Calculated properties

When K4YSb3Te8 (R-3m, rhombohedral) is calculated with HSE, the theoretical minimum direct band gap is 1.46 eV and the theoretical fundamental gap including spin–orbit effects is 1.05 eV. We ran HSE on corundum-type In2O3 (R-3c) and found that its theoretical minimum direct band gap is 2.80 eV. In the lab, In2O3 (cubic bixbyite, Ia-3) shows an optical gap of 3.75 eV. When ordered IrTe1.5Se1.5 (Pmn21, orthorhombic) (no spin) is calculated with r2SCAN+rVV10, the theoretical minimum direct band gap is 0.72 eV. We ran HSE on Cd10P2O4S9F4 (I-4, tetragonal) and found that its theoretical minimum direct band gap is 2.31 eV. When (CH4)3(S6) (R3, rhombohedral) is calculated with HSE, the theoretical minimum direct band gap is 3.79 eV. When ZnWN2 (P63mc, hexagonal) is calculated with HSE, the theoretical minimum direct band gap is 1.98 eV and the theoretical fundamental gap including spin–orbit effects is 0.56 eV. When SrBi2O4 (C2/m) is calculated with HSE, the theoretical minimum direct band gap is 4.11 eV, the ρ_calc is 6.70 g cm⁻³ and the ΔE vs. competing phases is -31 meV/atom. Measurements on it find a density of 7.392 g/cm³ (from XRD lattice parameters). We ran HSE on Rb2PbTe2 (Ibam, orthorhombic) and found that its theoretical minimum direct band gap is 2.03 eV and its theoretical fundamental gap including spin–orbit effects is 1.66 eV. We ran HSE on CsNa2Th4Mg6P6N4F (I4/mmm) and found that its theoretical minimum direct band gap is 1.99 eV. When orthorhombic SiS2 (Ibam, orthorhombic) is calculated with HSE, the theoretical minimum direct band gap is 4.23 eV. We ran HSEsol on Sc2SiO5 (Pnnm, orthorhombic) and found that its theoretical minimum direct band gap is 6.59 eV, its ρ_calc is 3.09 g cm⁻³ and its ΔE vs. competing phases is 46 meV/atom. Experimentally, Sc2SiO5 (C2/c) has a density of 3.49 g/cm³. When chalcopyrite CuInS2 (I-42d) is calculated with HSE, the theoretical minimum direct band gap is 1.29 eV, the ρ_calc is 4.68 g cm⁻³ and the ΔE vs. competing phases is -80 meV/atom. As measured, it has a band gap of 1.5 eV (chalcopyrite) and a density of 4.71 g/cm³ (chalcopyrite). We ran HSE on BaBON (R3c, rhombohedral) and found that its theoretical minimum direct band gap is 4.13 eV, its theoretical fundamental gap including spin–orbit effects is 4.11 eV, its ρ_calc is 4.79 g cm⁻³ and its ΔE vs. competing phases is 37 meV/atom. We ran HSE on Cu2SiS3 (C2, monoclinic) and found that its theoretical minimum direct band gap is 1.59 eV, its ρ_calc is 3.88 g cm⁻³ and its ΔE vs. competing phases is 37 meV/atom. Experimentally, Cu2SiS3 (Cc) has a band gap of 2.56 eV (powder). Experimentally, Cu2SiS3 (tetragonal) has a density of 3.63 g/cm³ (300 K, low-temperature allotrope). When Ag3AsSe4 (Pmn21, orthorhombic) is calculated with HSE, the theoretical minimum direct band gap is 0.89 eV and the theoretical fundamental gap including spin–orbit effects is 0.85 eV. When AgUVO6 (P21/c) is calculated with HSE, the theoretical minimum direct band gap is 3.05 eV.